Calculated properties

AgSbS (C2/m), at p = 3 GPa by SCAN+rVV10 -> V/N 22.0 Å³ per atom
Zn3Au2Pt (P4/mmm) by HSE06 -> V/N 15.4 Å³ per atom
V2Ti2CN3 (Cmmm) by PET-OMat-S (machine-learned potential) -> V/N 9.3 Å³ per atom
ZrAl3-type Pd3In (I4/mmm) by HSE06 -> V/N 16.0 Å³ per atom
Ni2W (Immm) by OFR2 -> V/N 12.0 Å³ per atom
Sc3Ca (P-6m2) by r²SCAN -> V/N 28.2 Å³ per atom
15R-ZnS (R3m), +3.6% [11-20] uniaxial strain by Stillinger-Weber (force field) -> V/N 20.0 Å³ per atom [measured: unstrained ZnS (15-layer polytype, R3m): volume 19.85 Å³/atom (diffraction)]
LiN3 (R-3m) by MS-PBEl -> V/N 11.6 Å³ per atom
SnAg2Pd3 (P2/m) by PBEsol -> V/N 16.1 Å³ per atom
PtIr2Cr3Zr6 (Cmmm) by r²SCAN+rVV10 -> V/N 17.5 Å³ per atom
InSCl (P3m1) by rev-vdW-DF2 -> V/N 28.0 Å³ per atom
SnAu2Sb (R-3m), -0.75% (11-20) biaxial strain by r²SCAN -> V/N 22.9 Å³ per atom
Zn5S4Te (P3m1), -2% [1-100] uniaxial strain by Stillinger-Weber (force field) -> V/N 21.7 Å³ per atom
CuLuSe2 (R-3m) by PET-MAD-S 1.6 (machine-learned potential) -> V/N 27.3 Å³ per atom
InAl3S6 (R3) by MS1 -> V/N 18.5 Å³ per atom
Ga3CdIn2Zn2Sr2 (C2) by r²SCAN -> V/N 23.1 Å³ per atom
Ta5V (P2/m) by PET-OMat-S (machine-learned potential) -> V/N 17.6 Å³ per atom
InZnSr4 (P4/mmm) by optB88-vdW -> V/N 37.8 Å³ per atom
ScLuAs2O8 (I-4) by optB88-vdW -> V/N 11.0 Å³ per atom
B2NP (R3m) by r²SCAN+SOC -> V/N 8.8 Å³ per atom
MgCaH2N2 (Pnnm) by PBEsol -> V/N 9.3 Å³ per atom
Al3AuY3Si2 (P-62m) by HSEsol -> V/N 19.3 Å³ per atom
Ga4AlN2As3 (R3m) by r²SCAN -> V/N 17.9 Å³ per atom
Ca2BaSeO6 (R-3) by MACE-MPA-0+D3(BJ) (machine-learned potential) -> V/N 14.4 Å³ per atom
Pt2ScLaMg (F222) by vdW-DF2 -> V/N 23.8 Å³ per atom
LiAl3As2Se2 (P-4m2) by r²SCAN -> V/N 23.0 Å³ per atom
LiAgIn2Se4 (I-4) by MACE-MPA-0+D3(BJ) (machine-learned potential) -> V/N 26.5 Å³ per atom
MnBa2TeO6 (Fm-3m) by MACE-MPA-0 (machine-learned potential) (remark: not the ground state) -> V/N 14.5 Å³ per atom [measured: volume 13.82 Å³/atom (2 K, diffraction)]
Mg3N2 (P63/mmc) by r²SCAN -> V/N 12.5 Å³ per atom
RbHS (Cmcm) by AM05 -> V/N 26.6 Å³ per atom
CuNb (P4/mmm) by HISS -> V/N 14.9 Å³ per atom
Ta4Si3Ge (C2/m) by PET-MAD-S 1.6 (machine-learned potential) -> V/N 16.2 Å³ per atom